crystal  symmetry  system  functional  remark  result  observed
Ti<sub>2</sub>CuHg  #123  -  RPA@PBEsol  doubtful: it includes the strain energy of another functional's geometry  excess enthalpy over a mechanical mixture of P4/mmm TiHg and P4/mmm TiCu 22.37 meV atom⁻¹  -
LaMoN<sub>3</sub>  #40  -  M06-2X  -  calculated E<sub>g</sub>^dir 4.709 eV  -
KInS<sub>2</sub>  #119  -  r2SCAN  -  wavenumber of the lowest-lying optical phonon at the Brillouin zone centre (negative if imaginary) 79.34 1/cm; average κ<sub>L</sub> at 300 K 2.863 W/m·K; 300 K lattice thermal conductivity (LTC) transverse to the c axis 3.709 W/m·K; κ<sub>ph</sub> ∥ c at 300 K 1.170 W/m·K; average lattice thermal conductivity of the isotopically pure crystal at 300 K 2.879 W/m·K  -
CsRbZnSe  #216  -  PBEsol+D3(BJ)  -  incompressibility 20 GPa  -
SnGe<sub>4</sub>Si  #156  -  MACE-MPA-0 (machine-learned potential)  -  elastic constant C<sub>44</sub> 26.66 GPa; ν<sub>H</sub> 0.297; empirical-model Hv 4.583 GPa; longitudinal wave speed c<sub>L</sub> in a polycrystal 4.625 km/s; transverse sound velocity v<sub>t</sub> of the polycrystalline aggregate 2.486 km/s; elastic Debye temperature θ<sub>D</sub> 284.0 K  -
alpha-gallia  -  -1.2% biaxial strain in the (10-10) plane  PBEsol  without LO-TO splitting  maximum zone-center phonon frequency (no LO-TO splitting) 689 1/cm  Ga2O3 (corundum, R-3c): highest zone-centre phonon = 686.7 cm⁻¹ (film, Raman scattering)
CsTiO<sub>6</sub>Cl  #149  -  r2SCAN  -  wavenumber of the lowest-lying optical phonon at the Brillouin zone centre (negative if imaginary) 59.14 1/cm; average electronic part of the relative permittivity 3.610; long-wavelength refractive index n<sub>∞</sub> averaged over polarisation directions 1.900  -
Cu<sub>5</sub>InSb  #123  -  r²SCAN+rVV10  -  volume 15.2 Å^3/atom  -